Simulation summary

According to PBEsol, CdK2 in P6/mmm has a bulk modulus of 8 GPa.
According to SevenNet-0+D3(BJ) (machine-learned potential), BeCdO4Sn in I-4 has a bulk modulus of 79 GPa.
At the PBEsol level, Al4As5In2Sb in P3m1 shows a bulk modulus of 63 GPa.
At the MACE-MPA-0 (machine-learned potential) level, Au3La2Ni2 in C2/m shows a bulk modulus of 86 GPa.
At the r²SCAN level, AgIn6NiPd4 in I4/mmm shows a bulk modulus of 122 GPa.
At the MACE-MPA-0 (machine-learned potential) level, Ag3Cu2Ir2 in C2/m shows a bulk modulus of 127 GPa.
According to MACE-MPA-0+D3(BJ) (machine-learned potential), Cs3ClBr2 in P-3m1 has a bulk modulus of 14 GPa.
At the PBEsol level, monoclinic zinc tungstate shows a bulk modulus of 159 GPa. Experimentally, it has a bulk modulus of 145 GPa (wolframite, powder, high-pressure x-ray diffraction).
At the PET-MAD-S 1.6 (machine-learned potential) level, CoCN2 in P63/mmc shows a bulk modulus of 169 GPa.
According to PBEsol, Rh3CuAl4 in P4/mmm has a bulk modulus of 189 GPa.
According to HSE06+D3, fcc argon in Fm-3m has a bulk modulus of 2 GPa. Measurements on it find a bulk modulus of 2.68 GPa (solid, 0 K).
According to r²SCAN, Co5Rh in P-62m has a bulk modulus of 233 GPa.
According to SevenNet-0 (machine-learned potential), Ta8Nb2Pd in C2/m has a bulk modulus of 191 GPa.
According to PET-OMat-S (machine-learned potential), Co4GeSn in Pmc21 has a bulk modulus of 164 GPa.
According to PBEsol, HgMg2S4Zn in P3m1 has a bulk modulus of 62 GPa.
According to MACE-MPA-0 (machine-learned potential), Li2O4PbSn in P-6m2 has a bulk modulus of 75 GPa.